First-principles data

Compound & Space group & Case & Theory & Remark & Result & experiment \\
\hline
L12 Fe$_3$Ga & - & magnetic ordering: ferromagnetic & DFT-PBE & - & cell volume per atom 12.4 Å3/atom & Fe3Ga (Pm-3m): volume = 12.67 Å³/atom (diffraction) \\
monoclinic Au$_3$CuSn$_4$ & C2/m & under biaxial strain of -3% in the (001) plane, other dimensions fixed & DFT (LDA) & - & near-Fermi-level density of states (DOS, window half-width ≈ 0.2 eV) 0.301 states/eV per atom; total energy per atom referenced to zero strain 30.66 meV atom⁻¹; average in-plane stress (tensile positive) -8.698 GPa & - \\
rhombohedral cesium cadmium chloride & R3m & in the CsGeCl$_3$ lattice & DFT-PBEsol & - & calculated energy gap 1.60 eV & unstrained CsCdCl3 (P63/mmc): optical gap = 4.75 eV (optical absorption) \\
ZnSnO2 & P4mm & - & DFT (LDA) & doubtful: the cell is unstable against strain in DFT & elastic constant C$_{11}$ 109.7 GPa; elastic constant C$_{12}$ 102.7 GPa; elastic constant C$_{13}$ 16.04 GPa; elastic constant C$_{33}$ 24.47 GPa; elastic constant C$_{44}$ -5.60 GPa & - \\
rhombohedral Mg$_2$GeSiO$_6$ & R3 & - & DFT-PBEsol & - & bulk elastic modulus 189 GPa & - \\
wurtzite magnesium oxide & - & in the ZnO lattice & DFT-PBEsol & - & elastic constant C$_{33}$ 175.4 GPa; elastic constant C$_{44}$ 48.90 GPa; Poisson's ratio (Voigt–Reuss–Hill average) 0.326; speed of sound (longitudinal, polycrystalline) 8.198 km s⁻¹; transverse sound velocity v$_t$ of the polycrystalline aggregate 4.168 km s⁻¹; θ$_D$ from the mean sound velocity 609.8 K & unstrained MgO (Fm-3m): Poisson's ratio = 0.175, longitudinal speed of sound = 9.57 km/s, Debye temperature = 946 K (limit as T approaches 0 K); unstrained MgO (rock salt, Fm-3m): transverse speed of sound = 6.039 km/s (293 K, Hill average of single-crystal constants, resonance) \\
orthorhombic HfTa$_3$CN$_3$ & Amm2 & - & DFT-PBE & - & calculated energy gap 0.00 eV & - \\
chromium vanadate-III & - & under biaxial strain of +2.4% in the (010) plane, other dimensions fixed & DFT-PBEsol & not the ground state & net magnetic moment μ 0.50 μB/atom & - \\